DFT results

We ran DFT (r2SCAN) on the (11-20) surface of BeCdZnTe3 (space group P3m1) (6.4 Å film) and found that its E_vac − E_VBM is 5.6 eV. When Fe2Pt3Ni4 (space group C2/m) is calculated with EAM (force field), the Debye temperature Θ_D from the average sound velocity is 282.8 K. We ran DFT-PBEsol on cubic perovskite KNiF3 (remark: doubtful: two programs disagree under PBEsol) and found that its computed width of the largest electronic gap close to E_F is 1.299 eV and its computed HOMO-LUMO energy gap ΔE_HL is 1.299 eV. In experiments on it, the band gap is 6.2 eV (cubic perovskite, approximate value). We ran rev-vdW-DF2 on Sr4Au2N (space group I4/mmm, no. 139) and found that its near-Fermi-level density of states (DOS, window half-width ≈ 0.2 eV) is 0.463 states/eV per atom. We ran WC on a Pb atom occupying a Si lattice site (next to 4 Mn and 1 Si) in MnFeSi4 (space group P4/mmm, no. 123) (1/36 substitution) (remark: doubtful) and found that its total spin moment m_s of the cell is 5.549 Bohr magnetons. When In8SiGe3O4 (space group C2, no. 5) is calculated with DFT-PBEsol, the enthalpy of mixing ΔH_mix from the I-42d end members In2GeO and In2SiO is 0.470 meV atom⁻¹. We ran DFT-PBEsol on ZnCd5O6 (space group P31m, no. 157) and found that its Debye temperature Θ_D from the average sound velocity is 232.2 K. When Zn2Si2Bi3P (space group P1) is calculated with DFT (r2SCAN), the average volume per atom is 27 Å³/atom. We ran DFT-PBEsol on the (110) surface of Bi2Ge2O7 (space group C2/m, no. 12) (5.7-Å-thick slab) and found that its CBM depth below vacuum is 3.8 eV. We ran DFT (r2SCAN) on the (100) surface of In2GaAl2As5 (space group C2, no. 5) (18.5-Å-thick slab) and found that its E_vac − E_VBM is 4.8 eV. We ran hybrid DFT (HSE06) on a neutral vacancy on the S sublattice (site 5 of 8) in a sheet of HfNbSn2S8 (supercell of 36 atoms) and found that its near-Fermi-level density of states (DOS, window half-width ≈ 0.4 eV) is 0.177 states/eV per atom. When NaPrTiO4 (space group P4/nmm, no. 129) is calculated with DFT-PBEsol, the near-Fermi-level density of states (DOS, window half-width ≈ 0.4 eV) is 0.816 states/eV per atom, the spin polarisation of the electronic states near the Fermi level is 96.47 % and the maximum atom-resolved spin moment is 1.808 Bohr magnetons. We ran DFT-PBEsol on neutral Hf on the Fe site in Hf2FeCu (space group Fm-3m, no. 225) (supercell of 32 atoms) and found that its near-Fermi-level density of states (DOS, window half-width ≈ 0.4 eV) is 0.820 states/eV per atom, its spin polarisation of the electronic states near the Fermi level is 6.09 %, its total spin moment m_s of the cell is 2.684 Bohr magnetons and its maximum atom-resolved spin moment is 0.489 Bohr magnetons. When a Nb atom occupying a Ti lattice site in Zr2TiGeO8 (space group C222, no. 21) (1/4 substitution) is calculated with DD-r2SCANH (remark: doubtful: the result may owe much to the strain of another method's geometry), the computed width of the largest electronic gap close to E_F is 3.638 eV and the computed HOMO-LUMO energy gap ΔE_HL is 1.109 eV. We ran hybrid DFT (HSE06) on Se substituting for O (4-fold site) in M'-YTaO4 (space group P2/c) (12.5% Se) and found that its computed width of the largest electronic gap close to E_F is 4.206 eV and its computed HOMO-LUMO energy gap ΔE_HL is 4.206 eV. Measurements on undoped YTaO4 (P2/c) find a band gap of 5.1 eV (powder, absorption edge and luminescence excitation). When the (11-20) surface of SrZnO2 (space group R-3m, no. 166) (7.6-Å-thick slab) is calculated with hybrid DFT (HSE06), the E_vac − E_VBM is 5.6 eV.